ordered Cd0.25Zn0.75Se0.5Te0.5 (#25)
functional: WC
hole mass (harmonic mean over directions): 0.170 m_e

ordered Sn0.4Ge0.6S0.2Te0.8 (#12)
functional: PBEsol
energy of formation: -0.17 eV/atom

SnHgZn2S4 (I-42m), -1% biaxial strain in the (001) plane
functional: r²SCAN
hole mass (harmonic mean over directions): 1.499 m_e
energy relative to the unstrained cell: 0.633 meV/atom
mean in-plane stress, positive in tension: -0.494 GPa

ZnWV (#156)
functional: MS-PBEl
energy of formation: 0.13 eV/atom

GaNiCuTi (#216)
functional: PET-OMat-S (machine-learned potential)
energy of formation: -0.41 eV/atom

MoV3Ge8 (#71)
functional: PBEsol
density of states within about 0.4 eV of the Fermi level: 0.427 states/eV per atom

SmBaGe2 (#63)
functional: HSE06
net moment: 1.52 μB/atom

Zr4RuPd (P4/mmm)
functional: LDA
density of states within about 0.2 eV of the Fermi level: 0.846 states/eV per atom

ZrCsI3 (#194), at the lattice parameters of CsTiI3
functional: PBEsol
mean distance to the nearest neighbour: 3.123 Å
mean distance from the Zr site to its 8 nearest neighbours: 2.989 Å

Y3Sb2Bi (#164)
functional: r²SCAN
density of states within about 0.4 eV of the Fermi level: 0.124 states/eV per atom

ordered Hf0.75Zr0.25Sb0.5As0.5 (#187)
functional: r²SCAN
density of states within about 0.4 eV of the Fermi level: 0.272 states/eV per atom
energy relative to the P3m1 order: 0.009 meV/atom

AlMnSc2O6 (#146)
functional: PBEsol+DMFT
largest lasting moment of a d shell in the paramagnet: 3.872 μB
largest instantaneous moment of a d shell: 3.950 μB

GaHg2AgTe4 (#121)
functional: PBEsol+D3(BJ)
volume: 31.5 Å³/atom

PbTlBr3 (#167)
functional: HSE06
energy of formation: -1.01 eV/atom

LiSb3O8 (P21/c)
functional: PBEsol
energy of formation: -1.52 eV/atom

Al2Co5V (#166)
functional: HSE06
remark: doubtful: the run may have ended in a false, metastable or unconverged electronic or spin state
net moment: 0.28 μB/atom

PtCs2F6 (#164)
functional: PBEsol
volume: 18.4 Å³/atom

ordered Cd0.75Mg0.25S0.5Te0.5 (#25), (100) in-plane biaxial strain of +1.6%
functional: BLYP+D3
theoretical smallest direct gap: 0.856 eV

VHf2S2Se4 (#164), -0.8% axial strain in the [0001] direction
functional: PBEsol
net moment: 0.12 μB/atom

Ir2Pd2CoNi3Si4 (Fmm2), +2.25% shear strain between [010] and [100]
functional: MGGAC
density of states within about 0.4 eV of the Fermi level: 0.482 states/eV per atom

MgCd5Se4Te2 (#156)
functional: r²SCAN
shear modulus (Hill average): 14.65 GPa
Young's modulus (Hill average): 39.79 GPa
elastic constant C11: 67.32 GPa
elastic constant C12: 38.87 GPa
elastic constant C13: 33.11 GPa

VTiHfN4 (#36)
functional: LDA
remark: doubtful: it includes the strain energy of another functional's geometry
energy of formation: -1.71 eV/atom

Cu7W (#225), at the lattice parameters of WRh7
functional: r²SCAN
spin polarisation near the Fermi level: 14.01 %
Poisson's ratio (Hill average): 0.352
longitudinal speed of sound in a polycrystal: 4.390 km/s
transverse speed of sound in a polycrystal: 2.100 km/s
elastic Debye temperature: 292.0 K

AlGa6N2As5 (#8)
functional: PBEsol
volume: 18.8 Å³/atom

skippenite (Bi2Se2Te)
functional: r2SCAN+D3(BJ)
theoretical smallest direct gap: 0.986 eV
experimental value: Bi2Se2Te (alloy, R-3m): band gap = 0.25 eV (ARPES at 10-80 K)

Ti2Rh2Co2ZnAl (P-4m2), P-4m2 order with 33% unlike pairs
functional: SevenNet-l3i5 (machine-learned potential)
volume: 13.4 Å³/atom

ordered KSbS0.5Se1.5 (#1), at 4 gigapascals
functional: PBEsol
hole mass (harmonic mean over directions): 0.405 m_e

V3As2 (P4/m), -4.5% biaxial strain in the (110) plane
functional: TM
density of states within about 0.4 eV of the Fermi level: 0.717 states/eV per atom
spin polarisation near the Fermi level: 8.80 %
largest spin moment on one atom: 1.277 μB

AuCdF5 (#2), (001) in-plane biaxial strain of -2.25%
functional: PBEsol
volume: 16.1 Å³/atom

CuNi2S6 (#12), at the lattice parameters of Ni2CuSe6
functional: r2SCAN+rVV10
density of states within about 0.2 eV of the Fermi level: 0.375 states/eV per atom

Pt3ZrSr2Sb4 (#115), (001) in-plane biaxial strain of +2.4%
functional: HSE12s+SOC
density of states within about 0.2 eV of the Fermi level: 0.329 states/eV per atom

ordered In0.6Ga0.4Sb (#5)
functional: SevenNet-l3i5 (machine-learned potential)
energy of formation: -0.13 eV/atom